Computed values

We ran r2SCAN+rVV10 on the hydrogen interstitial in As4Ga2GeZn (I-4, #82) and found that its binding energy Eb of one inserted H atom is -1.50 eV, its ΔV_rel(H_i) is 16.7 Å^3 and its total magnetic moment of the cell with one extra H atom relative to the pristine cell is 0.00 μ_B.

When Hf15N15O9Ti (R3, #146) is calculated with DFT-r2SCAN, the compression modulus is 223 GPa.

We ran DFT-r2SCAN on La15O16RuS8Se4 (Pmm2, #25) and found that its modulus of elasticity in shear is 35 GPa and its tensile modulus is 91 GPa.

When LaNaO6Ti2(011) surface (Pmn2_1, #31) is calculated with DFT-r2SCAN, the surface energy per unit area is 1.21 J m-2.

When Pt2RbZn3(100) surface (Cmcm, #63) is calculated with DFT-r2SCAN, the DFT-r2SCAN adsorption energy of atomic hydrogen is -0.33 eV.

When TiGeO4 (Cmcm) is calculated with DFT-HSE06, the computed band gap is 3.24 eV.

We ran band alignment in G0W0 (on r2SCAN's bands) on H6Li2N2Te(0001) surface (P-3m1, #164) (remark: the crystal distorts in a learned potential) and found that its G₀W₀ ionization energy (IE) of the lowest-energy facet is 3.94 eV and its electron affinity χ at the G_0W_0 level is 1.00 eV.

When AgCaFS (Pcca, #54) is calculated with DFT-HSE06, the computed band gap is 3.27 eV.

We ran DFT-r2SCAN on Fe14Pd44BeSi (Pm) and found that its formation energy is -0.18 eV atom⁻¹.

We ran DFT-r2SCAN on Ca5Ge2HI (I4/mcm) and found that its ρ is 3.20 g/cm³, its formation energy with respect to competing phases is 71 meV/atom and its atomisation energy per atom is 3.26 eV atom⁻¹.

When Bi6O20P4Sr (P-1, #2) is calculated with DFT-r2SCAN, the compression modulus is 68 GPa.

We ran r2SCAN+rVV10 on F8O5Sc6 (Cm, #8) and found that its formation energy is -4.03 eV atom⁻¹.

We ran DFT-r2SCAN on Fe2Mn3Si3 (P6_3/mcm, #193) and found that its ρ is 6.15 g/cm³, its atomisation energy per atom is 4.49 eV atom⁻¹ and its Fermi-level density of states is 0.389 per eV per atom.

We ran DFT-r2SCAN on MgO6SiW (P312, #149) and found that its computed minimum direct band gap is 3.23 eV.

When InGa2O3N (Cc) is calculated with DFT-HSE06, the atomic volume is 11.9 A^3/atom.

When HfNi3(111) surface (Pm-3m, #221) (NM calculation) is calculated with DFT-r2SCAN, the surface energy per unit area is 2.15 J m-2.

When Li2Pd2Se (Pn-3m, #224) is calculated with DFT-r2SCAN, the formation energy is -0.52 eV atom⁻¹.

When KMo2NaO10W (P2_12_12_1, #19) is calculated with r2SCAN+U+rVV10, the atomic volume is 13.9 A^3/atom.

In the lab, AlN (P63mc) shows a volume of 10.43 Å³/atom (diffraction). We ran DFT (LDA) on AlN (P42/mnm) and found that its atomic volume is 10.6 A^3/atom.

When Cr17FeSi36 (P4/mmm, #123) is calculated with DFT-r2SCAN (remark: the magnetic order is undecided), the magnetic moment per atom is 0.03 μB per atom.

When GaAl(NH3)Se3 (P21) is calculated with rev-vdW-DF2, the computed ΔE (lowest direct gap − fundamental gap, free-standing 1L) is 0.00 eV, the IP of the freestanding monolayer is 3.28 eV, the vacuum-level shift from one side of a freestanding layer to the other is 0.00 eV, the computed ΔEg (free-standing 1L − bulk) is 0.08 eV and the net magnetic moment per unit area of a freestanding monolayer is 0 μB per nm².

We ran DFT-r2SCAN on Ca2AuSi3 (Fmmm) and found that its modulus of elasticity in shear is 55 GPa and its tensile modulus is 132 GPa.

When Ba2In2Pd3PtTl2 (C2, #5) is calculated with DFT-r2SCAN, the formation energy is -0.62 eV atom⁻¹.

When C3N2Zr5(10-110) surface (R-3m, #166) is calculated with DFT-r2SCAN, the r²SCAN adsorption energy E_ads of molecularly adsorbed NH3 is -0.84 eV.

We ran DFT-r2SCAN on OSb2Ta7 (I4/mmm, #139) and found that its formation energy is -0.36 eV atom⁻¹.

We ran DFT-r2SCAN on Co3Ga4Ni4Zn (P4/mmm, #123) and found that its atomic volume is 11.7 A^3/atom.

We ran r2SCANh on NaMg7Zn15GaN16 (P3m1) and found that its atomic volume is 10.9 A^3/atom.

Experiment gives AlTi (L1_0, P4/mmm) a cohesive energy of 4.51 eV per atom. Experiment gives AlTi (P4/mmm) a density of 3.8 g/cm³. When AlTi (C2/m, #12) is calculated with DFT-r2SCAN, the ρ is 3.86 g/cm³, the formation energy with respect to competing phases is 25 meV/atom, the atomisation energy per atom is 4.56 eV atom⁻¹ and the Fermi-level density of states is 0.61 per eV per atom.

We ran r2SCAN+rVV10 on As16Bi31S31TcTe (Pm, #6) (remark: the magnetic order is undecided) and found that its maximum magnetic moment on an individual atom is 1.38 μ_B, its net magnetization is 0.00 T and its FM stabilisation energy against the most favourable competing order is -1 meV per magnetic atom.

We ran DFT-r2SCAN on Ce2O10UY2(01-15) surface (R-3m, #166) and found that its surface energy per unit area is 0.87 J m-2.

We ran r2SCAN, for its lowest face on zinc-blende BP and found that its surface energy γ is 2.08 J m-2 and its ionization potential of the surface is 5.67 eV.

When NiC2O4 (P21/c) is calculated with r2SCAN+U, the modulus of elasticity in shear is 48 GPa and the tensile modulus is 116 GPa.